DFT results

Within DFT-PBE, cubic NbRbF3 in Pm-3m is found to have an electronic density of states near the Fermi level (within about 0.2 eV) of 1.247 states/eV per atom.

orthorhombic Al2NiRu in Cmmm (under uniaxial strain of +3% in the [100] direction, other dimensions fixed) was studied in DFT-PBEsol, where its electronic density of states near the Fermi level (within about 0.2 eV) equals 0.253 states/eV per atom, its energy difference ΔE with respect to the unstrained lattice equals 10.41 meV atom⁻¹ and its uniaxial normal stress (compression negative) equals 8.764 GPa.

Within DFT-PBE, hcp Re in P63/mmc (+0.8% uniaxial strain along [1-100]) is found to have an electronic density of states near the Fermi level (within about 0.2 eV) of 0.827 states/eV per atom, an energy difference ΔE with respect to the unstrained lattice of 1.210 meV atom⁻¹ and a uniaxial normal stress (compression negative) of 3.584 GPa.

Within DFT-PBE, Sr2CrReO6 in Fm-3m (+3% biaxial strain in the (111) plane, other dimensions held) (remark: doubtful) is found to have an electronic density of states near the Fermi level (within about 0.2 eV) of 0.277 states/eV per atom, a DOS spin polarization near E_F of -99.93 %, a largest local spin magnetic moment μ_spin of 2.424 μ_B, an energy difference ΔE with respect to the unstrained lattice of 24.11 meV atom⁻¹ and an average in-plane normal stress (+ tensile, − compressive) of 10.25 GPa.

tetragonal Ru2LaSi2 in I4/mmm was studied in DFT-PBE, where its electronic density of states near the Fermi level (within about 0.2 eV) equals 0.435 states/eV per atom.

Within WC, hexagonal Ni4FeLa in P-6m2 is found to have an electronic density of states near the Fermi level (within about 0.2 eV) of 0.997 states/eV per atom, a DOS spin polarization near E_F of -56.96 % and a largest local spin magnetic moment μ_spin of 2.527 μ_B. Experiment gives Ni4FeLa (alloy, P6/mmm) an ordered moment of 2.11 μB (for Fe, 20 K, neutron powder diffraction).

Within PBE+D3(BJ), CuSbTe2 in R-3m is found to have an electronic density of states near the Fermi level (within about 0.2 eV) of 0.335 states/eV per atom and an average electron speed at the Fermi level of 8.487 10⁵ m/s.

ZrTi2TaVN5 in Imm2 (-4.5% uniaxial strain along [001]) was studied in DFT-PBE, where its electronic density of states near the Fermi level (within about 0.2 eV) equals 0.521 states/eV per atom, its DOS spin polarization near E_F equals 19.33 %, its largest local spin magnetic moment μ_spin equals 1.081 μ_B, its energy difference ΔE with respect to the unstrained lattice equals 25.82 meV atom⁻¹ and its uniaxial normal stress (compression negative) equals -17.19 GPa.

Heusler SnNi2Mn (uniaxial [110] strain of -2%) was studied in DFT-PBEsol, where its electronic density of states near the Fermi level (within about 0.2 eV) equals 0.656 states/eV per atom, its average electron speed at the Fermi level equals 4.260 10⁵ m/s, its DOS spin polarization near E_F equals -28.06 %, its largest local spin magnetic moment μ_spin equals 3.451 μ_B, its energy difference ΔE with respect to the unstrained lattice equals 1.223 meV atom⁻¹ and its uniaxial normal stress (compression negative) equals -1.428 GPa.

trigonal PtSnSe4 in P-3m1 (-1.5% biaxial strain in (0001), no Poisson relaxation) was studied in DFT-r2SCAN, where its electronic density of states near the Fermi level (within about 0.2 eV) equals 0.097 states/eV per atom.

Within DFT-PBE, fluorite-type In2Pt is found to have an electronic density of states near the Fermi level (within about 0.2 eV) of 0.404 states/eV per atom, an average electron speed at the Fermi level of 10.85 10⁵ m/s, an arithmetic mean of the Voigt and Reuss shear moduli of 27.68 GPa, a Hill Young's modulus E_H of 75.42 GPa, a c11 of 125.7 GPa and a c12 of 74.08 GPa.

orthorhombic HfSi in Cmmm was studied in AM05, where its electronic density of states near the Fermi level (within about 0.2 eV) equals 0.483 states/eV per atom and its average electron speed at the Fermi level equals 4.980 10⁵ m/s.

Within DFT (LDA), hexagonal VMoCo2As4 in P-6m2 (in the unit cell of Co2MoVP4) is found to have an electronic density of states near the Fermi level (within about 0.2 eV) of 0.404 states/eV per atom.

Within vdW-DF-cx, hexagonal MoTaS2Te2 in P-6m2 is found to have an electronic density of states near the Fermi level (within about 0.2 eV) of 0.770 states/eV per atom.

Within DFT (LDA), tetragonal CdSnSeTe in P4/nmm (remark: doubtful) is found to have an electronic density of states near the Fermi level (within about 0.2 eV) of 0.210 states/eV per atom.

Within DFT-PBEsol, hexagonal MoWTaP3 in P-6 is found to have an electronic density of states near the Fermi level (within about 0.2 eV) of 0.322 states/eV per atom, a direction-averaged Drude plasma frequency of 3.693 eV, a basal-plane Drude plasma energy ħω_p of 3.497 eV, an unscreened plasma frequency along c of 4.058 eV, a directionally averaged resistivity–mean free path product of 19.01 10⁻¹⁶ Ω m² and a ρ_0λ within the basal plane of 20.29 10⁻¹⁶ Ω m².

monoclinic NbTa2N3 in Cm (ε_biax = +1% in the (001) plane) was studied in DFT-PBEsol (remark: doubtful), where its electronic density of states near the Fermi level (within about 0.2 eV) equals 0.056 states/eV per atom.

monoclinic Sn2Cu3Ag3 in Pm (ε_biax = -3% in the (001) plane) was studied in LDA (VWN), where its electronic density of states near the Fermi level (within about 0.2 eV) equals 0.255 states/eV per atom.

Within DFT (LDA), ZrTiSi2 in Pmn21 (+0.5% biaxial strain in the (001) plane) is found to have an electronic density of states near the Fermi level (within about 0.2 eV) of 0.292 states/eV per atom.

Within r²SCAN+rVV10, orthorhombic InB3N3Sb in Pmm2 (external pressure of 4 GPa) (remark: doubtful) is found to have an electronic density of states near the Fermi level (within about 0.2 eV) of 0.223 states/eV per atom.

A 2D slab of Cu2SeTe was studied in AM05, where its electronic density of states near the Fermi level (within about 0.2 eV) equals 0.500 states/eV per atom.

Al in Im-3m was studied in LAK, where its electronic density of states near the Fermi level (within about 0.2 eV) equals 0.385 states/eV per atom and its total energy with respect to the face-centered cubic phase equals 114.7 meV atom⁻¹.

Within optB88-vdW, L12 Pd3Fe is found to have an electronic density of states near the Fermi level (within about 0.2 eV) of 0.877 states/eV per atom, an average electron speed at the Fermi level of 2.770 10⁵ m/s, a DOS spin polarization near E_F of -52.95 % and a largest local spin magnetic moment μ_spin of 3.349 μ_B. When it is measured, the ordered moment is 2.72 μB (Cu3Au type, for Fe, ordered state).

β-MnB was studied in LDA (VWN), where its electronic density of states near the Fermi level (within about 0.2 eV) equals 0.729 states/eV per atom, its DOS spin polarization near E_F equals 27.90 % and its largest local spin magnetic moment μ_spin equals 1.669 μ_B.